Computed values

Sr2Ca2Bi2O (Imm2) by SevenNet-0 (machine-learned potential) -> Hill shear modulus 12.77 GPa, E_VRH 33.29 GPa
B1 YN by WC (remark: doubtful: the gap is so narrow that the bands may be crossed or inverted) -> theoretical direct band gap 0.530 eV [experimental value: smallest direct gap 1.45 eV (powder, optical absorption edge)]
Hf5NbC6 (C2/m), under biaxial strain of +2% in the (001) plane, other dimensions fixed by r2SCAN -> average nearest-neighbour interatomic distance 2.319 Å, min. C–1NN distance 2.297 Å, longest C–neighbour distance in the first coordination sphere 2.365 Å
Co4Ni3Cu (Pmmm), uniaxial strain ε = +3% along [010] by LDA -> atomic volume 10.3 Å³ per atom
Be3HgS2Te2 (R3m) by PBE (remark: without LO-TO splitting) -> highest Γ-point phonon frequency 587 cm⁻¹
LiCuBr2 (P-4m2), -1.5% biaxial strain in the (001) plane by PBE+D3(BJ) -> lowest zone-center optical phonon frequency (negative if imaginary) 80.94 cm⁻¹, average high-frequency dielectric constant 4.047, directionally averaged long-wavelength refractive index 2.012
WReS2Se2 (P-6m2) by rev-vdW-DF2 -> atomic volume 19.5 Å³ per atom
TaNbS3Se (P3m1), biaxially strained by +1.6% in the (0001) plane by revTPSS -> electronic DOS in a window of about ±0.2 eV centered on the Fermi energy 0.843 states/eV per atom